Calculations on Co$_{3}$Fe$_{2}$Pt [Cmmm, no. 65] (+0.8% equibiaxial strain in (100)) with PBEsol yield a density of states within about 0.2 eV of the Fermi level of 0.876 states/eV per atom, a spin polarisation near the Fermi level of -64.67 %, a largest spin moment on one atom of 2.734 μB, an energy relative to the unstrained cell of 1.985 meV/atom and a mean in-plane stress, positive in tension of 3.442 GPa.

With LDA, we obtain for Ti2Pt2AlP [R3m] a hole mass (harmonic mean over directions) of 0.866 m_e.

With MACE-MPA-0 (machine-learned potential), we obtain for IrMn$_{2}$Pd [C2/m, no. 12] a formation energy of 0.00 eV/atom.

Calculations on TaPbSe2 [P-6m2] (+6.75% shear strain between [0001] and [1-100]) with r2SCAN yield a calculated band gap of 0.00 eV. Experimentally, unstrained TaPbSe2 (P-6m2) has a band gap of 0 eV (a metal, no gap).

Calculations on Ga8P3NAs4 [R3m] (+0.75% biaxial strain in the (0001) plane) with r²SCAN+D4 yield a volume of 20.2 Å³/atom.

With PBEsol, we obtain for Pb$_{2}$SeTe [P4mm, no. 99] (remark: without LO-TO splitting) a highest zone-center phonon of 98 cm-1.

Calculations on Ir2ZnB2 [I4/mmm] (-1.2% biaxial strain in the (001) plane) with PBE (remark: without LO-TO splitting) yield a highest zone-center phonon of 726 cm-1.

With rSCAN, we obtain for Hf$_{2}$O$_{8}$TiZr [Pmm2, no. 25] a calculated smallest direct gap of 3.224 eV.

Calculations on GaInSe$_{6}$Y$_{2}$ [P$\bar{6}$m2, no. 187] with LDA yield a volume of 26.3 Å³/atom.

Calculations on a sheet of HfSSe with PBEsol yield a formation energy of -1.46 eV/atom.

Calculations on PPb$_{5}$ [R32, no. 155] with SCAN (remark: doubtful: it includes the strain energy of another functional's geometry) yield a formation energy of 0.21 eV/atom.

With PBE, we obtain for Cd2SnGeO6 [R3] (at 8 GPa) a lattice constant a of 5.413 Å, a lattice constant c of 13.25 Å, a density of 7.586 g/cm³, a mean distance to the nearest neighbour of 1.980 Å, a shortest distance from Sn to its first shell of neighbours of 2.060 Å and a longest distance from Sn to its first shell of neighbours of 2.062 Å.

Calculations on CuMnP2O8 [P21/m] with PBE+U yield a volume of 13.2 Å³/atom.

With PBEsol, we obtain for MgO$_{6}$Zn$_{5}$ [P3m1, no. 156] (-2% strain applied along the [1$\bar{1}$00] axis) (remark: doubtful) a uniaxial stress, positive in tension of -2.259 GPa.

With CHGNet 0.3.0 (machine-learned potential), we obtain for N$_{6}$NbTi$_{5}$ [C2/m, no. 12] (-3% equibiaxial strain in (001)) an energy relative to the unstrained cell of 16.95 meV/atom and a mean in-plane stress, positive in tension of -9.617 GPa.

Calculations on cubic NSc (+2% equibiaxial strain in (001)) with revTPSS yield a volume of 11.9 Å³/atom. Measurements on unstrained NSc (Fm-3m) find a volume of 10.94 Å³/atom (diffraction).

Calculations on Mo$_{2}$S$_{2}$SeTe [P3m1, no. 156] (-1.5% equibiaxial strain in (0001)) with GW (G0W0 from LDA) (remark: doubtful) yield a calculated smallest direct gap of 1.560 eV.

With PET-OMAD-S (machine-learned potential), we obtain for Pt2GaSb [Pmn21] (+2.4% biaxial strain in the (001) plane, other dimensions held) an energy relative to the unstrained cell of 19.02 meV/atom and a mean in-plane stress, positive in tension of 6.728 GPa.

With MACE-MPA-0 (machine-learned potential), we obtain for La2ScAlO6 [P-6m2] (remark: without LO-TO splitting) a highest zone-center phonon of 819 cm-1.

Calculations on CHfNTi [R3m, no. 160] with PBEsol yield a density of 9.756 g/cm³, a mean distance to the nearest neighbour of 2.186 Å, a lattice constant a of 3.124 Å, a lattice constant c of 15.25 Å and a mean distance from the Ti site to its 6 nearest neighbours of 2.175 Å.

With HSE06@PBE, we obtain for Mg3ZnO4 [Cmmm] (-1.6% uniaxial strain along [010]) a calculated smallest direct gap of 5.082 eV.

With PBEsol, we obtain for Au2PdIn [Pmmm] a lowest optical phonon at the zone centre (negative if imaginary) of 74.66 cm⁻¹.

Calculations on a freestanding sheet of CrSe$_{4}$Ta (uniaxial Δa/a$_{0}$ = +1.6% at fixed transverse dimensions, with a the shortest lattice vector) with optB88-vdW yield a density of states within about 0.2 eV of the Fermi level of 0.355 states/eV per atom, a spin polarisation near the Fermi level of 10.57 % and a largest spin moment on one atom of 2.561 μB.

Calculations on CoLiNaO$_{4}$Ti [Cm, no. 8] (strained +1.5% in shear between [001] and [010]) with PBE (remark: doubtful) yield a magnetic moment of 0.38 μB/atom.

Calculations on Hf$_{2}$NbSi$_{8}$Ti$_{5}$ [Pmm2, no. 25] (-2.4% equibiaxial strain in (010)) with r2SCAN yield a volume of 15.2 Å³/atom.

Calculations on AsIn$_{2}$P [R3m, no. 160] (+2% strain applied along the [11$\bar{2}$0] axis) with PBEsol yield a volume of 27.0 Å³/atom.

Calculations on Fe$_{6}$NiPt [P4/mmm, no. 123] (-0.75% equibiaxial strain in (110)) with LDA yield a magnetic moment of 2.10 μB/atom.

With PBE, we obtain for Al$_{2}$GaInO$_{6}$ [R3, no. 146] a hole mass (harmonic mean over directions) of 1.843 m_e, a shear modulus (Hill average) of 91.19 GPa, a Young's modulus (Hill average) of 236.0 GPa, an elastic constant C11 of 357.1 GPa and an elastic constant C12 of 148.2 GPa.

With PBEsol, we obtain for Mo$_{2}$Ni [Fm$\bar{3}$m, no. 225] a density of 9.058 g/cm³, a mean distance to the nearest neighbour of 2.462 Å, a lattice constant a of 5.685 Å and a mean distance from the Ni site to its 8 nearest neighbours of 2.462 Å.

With PBEsol, we obtain for Bi$_{3}$GaIn$_{2}$ [C222, no. 21] a formation energy of 0.02 eV/atom.

Calculations on MnO$_{6}$Pb$_{2}$Ti [P4/mmm, no. 123] with revPBE (remark: doubtful: it includes the strain energy of another functional's geometry) yield a formation energy of -1.64 eV/atom.

Calculations on CuGeSb2S5 [P3m1] (+0.5% biaxial strain in the (0001) plane) with r2SCAN yield a density of states within about 0.2 eV of the Fermi level of 0.467 states/eV per atom.